Calculated properties

## CrSeTe (#156)
LDA results
density of states within about 0.4 eV of the Fermi energy: 0.529 states/eV per atom
spin polarization around the Fermi energy: 56.17 %
largest local magnetic moment (spin contribution): 2.938 μ_B

## Si3Ge2Sn (#44), (0 1 0) face, 4.0 Å film, hydrogen-capped
PBE results
CBM depth below vacuum: 3.06 eV

## CdSnSb2 (R3m), neutral Cd-on-Sb antisite (next to 3 Cd and 1 Sn), 28-atom cell
PBE results
density of states within about 0.4 eV of the Fermi energy: 0.219 states/eV per atom

## GeC (#166)
PBE results
calculated energy gap: 0.53 eV

## SnPtS2Se2 (Pm), sheet, 3 layers
PBE+D3(BJ) results
mean nearest-neighbor separation: 2.480 Å
z_max − z_min of the atomic positions: 13.68 Å
average interlayer distance d: 5.378 Å

## orthorhombic ZnSiN2, (0 1 0) face, 9.5 Å film
PBE results
CBM depth below vacuum: 3.63 eV

## ScInSe3 (#156), 2D form, 1 layer
optB88-vdW results
remark: doubtful: it includes the strain energy of another functional's geometry
formation energy per atom: -1.08 eV atom⁻¹

## PtS2 (P-3m1), sheet, 5 layers
PBE+D3(BJ) results
ionization energy: 5.23 eV

## WTiSe2Te2 (#187), P substituting for Se, 25% P
PBE results
density of states within about 0.4 eV of the Fermi energy: 0.662 states/eV per atom

## zinc-blende HgTe
r2SCAN results
average volume per atom: 35.6 Å^3/atom
expt.: volume 34.01 Å³/atom (diffraction)

## Ti3CoPd2Ge3 (Amm2), (010) surface, 5.7 Å film
PBE results
E_surf: 1.88 J/m^2

## CuInAl4S8 (#160), neutral S vacancy (next to 4 Al), 28-atom cell
HSEsol results
calculated widest DOS gap near the Fermi level EF: 0.750 eV
calculated energy gap between occupied and unoccupied states: 0.750 eV

## HgSO4 (#31), (1 0 0) face, 16.4 Å film
LDA results
CBM depth below vacuum: 6.37 eV

## WS2 (#194), 2D form, 5 layers
LDA results
ionization energy: 4.99 eV
expt.: WS2 (R3m): ionisation energy 5.74 eV (film, 1 layer)

## fluorite-type PtIn2, (1 1 1) face, 3.7 Å film
SevenNet-l3i5 (machine-learned potential) results
E_surf: 0.61 J/m^2

## NaLuO2 (#141), (0 0 1) face, 5.0 Å film
PW91 results
CBM depth below vacuum: 1.81 eV